Simulation summary

At the PBE+D3 level, Cd3SCl4 in #164 shows a net magnetization of 0.00 μ_B/atom.
According to r2SCAN, NaAgO (sodium silver oxide) in #67 has a cell volume per atom of 15.3 Å3/atom. In the lab, NaAgO (I-4m2) shows a volume of 17.37 Å³/atom (diffraction).
At the r²SCAN+rVV10 level, K4Li3Be3BF16 in #218 shows a cell volume per atom of 14.5 Å3/atom.
According to r2SCAN, Au5Cd8 intermetallic in #217 has a density ρ of 12.51 g cm⁻³, a formation energy with respect to competing phases of 48 meV atom⁻¹, an E_coh of 2.14 eV atom⁻¹ and a density of states at the Fermi level of 0.14 per eV per atom.